First-principles data

orthorhombic B<sub>4</sub>N<sub>3</sub>P in Amm2 was studied in PBEsol, where its formation energy equals -0.66 eV/atom.

LaB6 in Pm-3m (at 2.5 GPa) was studied in PET-MAD-S 1.6 (machine-learned potential) (remark: without LO-TO splitting), where its highest Γ-point phonon frequency equals 1072 1/cm. When LaB6 (Pm-3m) at ambient pressure is measured, the highest zone-centre phonon is 1256 cm⁻¹ (single crystal, A1g mode, highest of the Raman-active modes, Raman scattering).

A 2D form of PtSe<sub>2</sub> was studied in PET-OMAD-S (machine-learned potential) (remark: without LO-TO splitting), where its highest Γ-point phonon frequency equals 237 1/cm.

Within r2SCAN, monoclinic Cu<sub>4</sub>Ag in C2/m (+1% biaxial strain in the (100) plane) is found to have a density of states within about 0.2 eV of the Fermi energy of 0.290 states/eV per atom, a strain energy of 0.887 meV per atom and a ⟨σ<sub>∥</sub>⟩ (tension positive) of 0.978 GPa.

Within PBEsol, a 2D form of SnHfS<sub>2</sub>Te<sub>2</sub> (-3% uniaxial strain in its plane, at right angles to a shortest lattice vector) (remark: doubtful) is found to have a strain energy of 6.315 meV per atom.

monoclinic Mo<sub>3</sub>Ti<sub>3</sub>Ge<sub>5</sub> in Cm was studied in PET-OMAD-S (machine-learned potential) (remark: without LO-TO splitting), where its highest Γ-point phonon frequency equals 332 1/cm.

orthorhombic PtPdGe<sub>2</sub> in Pmn2<sub>1</sub> was studied in rSCAN, where its density of states within about 0.2 eV of the Fermi energy equals 0.264 states/eV per atom.

Within PBE, a 2D form of HfO<sub>2</sub> (remark: doubtful) is found to have an electron affinity (EA) of 3.16 eV.

monoclinic SnHfMg<sub>4</sub>O<sub>8</sub> in P2/m was studied in SCAN, where its calculated band gap E<sub>g</sub> equals 4.24 eV.

Within r2SCAN+D3(BJ)-ATM, triclinic ZnSn<sub>3</sub>O<sub>4</sub> in P-1 is found to have a hole conductivity effective mass (directional harmonic mean) of 0.961 mₑ and a total energy minus that of the Pmm2 configuration in which 35% of pairs are unlike of -9.290 meV per atom.

Within revPBE, Mo2N in R-3m is found to have a density of states within about 0.2 eV of the Fermi energy of 0.581 states/eV per atom and a ⟨v<sub>F</sub>⟩ of 3.950 10⁵ m/s.

Within PBEsol, monoclinic Al<sub>7</sub>Co in P2/m (-1.5% biaxial strain in the (001) plane) is found to have a unit cell dimension a of 4.648 Å, a cell length b of 2.765 Å, a cell length c of 9.097 Å, a D<sub>calc</sub> of 3.520 g/cc, an average nearest-neighbor distance ⟨d<sub>NN</sub>⟩ of 2.630 Å and a distance from aluminum to the closest atom in its first coordination shell of 2.557 Å.

rhombohedral TiSiC<sub>2</sub> in R3m was studied in PET-OMAD-S (machine-learned potential) (remark: without LO-TO splitting), where its highest Γ-point phonon frequency equals 743 1/cm.

orthorhombic SiGe in Pmma (-2% biaxial strain in the (010) plane) was studied in PET-OMAD-S (machine-learned potential), where its strain energy equals 8.475 meV per atom and its ⟨σ<sub>∥</sub>⟩ (tension positive) equals -3.169 GPa.

Within PET-MAD-S 1.6 (machine-learned potential), monoclinic Ti<sub>2</sub>ThO<sub>6</sub> in C2/c (-1% uniaxial strain along [010]) is found to have an atomic volume of 12.1 A^3/atom. Measurements on unstrained Ti2ThO6 (C2/c) find a volume of 12.07 Å³/atom (diffraction).

Within PET-OMat-S+D3(BJ) (machine-learned potential), triclinic Sn<sub>3</sub>Ge<sub>3</sub>Si<sub>6</sub>N<sub>16</sub> in P1 is found to have a formation energy of -0.59 eV/atom.

tetragonal Sc<sub>4</sub>GaN<sub>5</sub> in I4/m was studied in WC, where its calculated minimum direct band gap equals 1.334 eV.

CdZnSSe in P3m1 (-1.2% biaxial strain in the (0001) plane) was studied in PBE, where its atomic volume equals 24.4 A^3/atom.

orthorhombic Zn<sub>2</sub>Hg<sub>3</sub>Mg<sub>3</sub>Se<sub>8</sub> in Cmm2 was studied in PBEsol, where its hole conductivity effective mass (directional harmonic mean) equals 0.203 mₑ, its modulus of rigidity (Hill average) equals 17.12 GPa, its VRH Young's modulus equals 46.33 GPa, its VRH Poisson's ratio equals 0.353 and its longitudinal sound velocity v<sub>l</sub> (polycrystalline) equals 3.631 km/s.

Within LAK, monoclinic NbTaLu<sub>2</sub>O<sub>8</sub> in C2 is found to have an electron effective mass m* of 3.07 mₑ.

hexagonal Ni<sub>4</sub>YB in P6/mmm (+3% uniaxial strain along [11-20], other dimensions held) was studied in PBE, where its density of states within about 0.4 eV of the Fermi energy equals 0.598 states/eV per atom.

A sheet of MoWS4 was studied in rSCAN, where its VBM depth below vacuum equals 6.09 eV.

Mn2OTe in Pmm2 (on the lattice of Mn2OSe) was studied in PBEsol, where its average nearest-neighbor distance ⟨d<sub>NN</sub>⟩ equals 2.068 Å and its mean Te-site bond distance (CN = 4) equals 2.596 Å.

trigonal Al<sub>3</sub>Ga<sub>3</sub>P<sub>5</sub>As in P3m1 was studied in PBEsol, where its bulk modulus B<sub>0</sub> equals 83 GPa.